When MgVPCl (#123) (at the lattice parameters of MgVPBr) is calculated with revPBE (remark: doubtful), the density of states within about 0.4 eV of the Fermi level is 0.671 states/eV per atom. We ran DFT (PBEsol) on the Ca-Zr-Pd-Bi compound CaZrPd$_{4}$Bi$_{2}$ (#166) (under biaxial strain of +1% in the (0001) plane) and found that its strain normal to the (0001) plane is -1.044 %. We ran DFT (PBEsol) on LaAsP$_{2}$ (#12) (under biaxial strain of +3% in the (010) plane) and found that its density of states within about 0.2 eV of the Fermi level is 0.438 states/eV per atom, its energy relative to the unstrained cell is 16.49 meV/atom and its mean in-plane stress, positive in tension is 4.162 GPa. When HgZnSSe (R3m) (-1% uniaxial strain along [0001]) is calculated with DFT (PBEsol), the mean transverse strain is 0.306 %. When β-Si3N4 (P63/m) (started as P63/m) is calculated with PET-MAD-S 1.6+D3(BJ) (machine-learned potential), the volume is 10 Å³ per atom. As measured, Si3N4 (P63/m) has a volume of 10.39 Å³/atom (150 K, diffraction). We ran SevenNet-l3i5 (machine-learned potential) on ordered GaP$_{0.2}$As$_{0.6}$Sb$_{0.2}$ (#160) and found that its bulk modulus is 60 GPa. We ran PET-OMat-S (machine-learned potential) on Pt$_{3}$NiGeSi$_{3}$ (#6) (remark: without LO-TO splitting) and found that its top optical phonon is 415 cm⁻¹. When the Pt-Ga-Bi compound Pt$_{2}$GaBi (#59) is calculated with rev-vdW-DF2, the energy of formation is -0.3 eV per atom.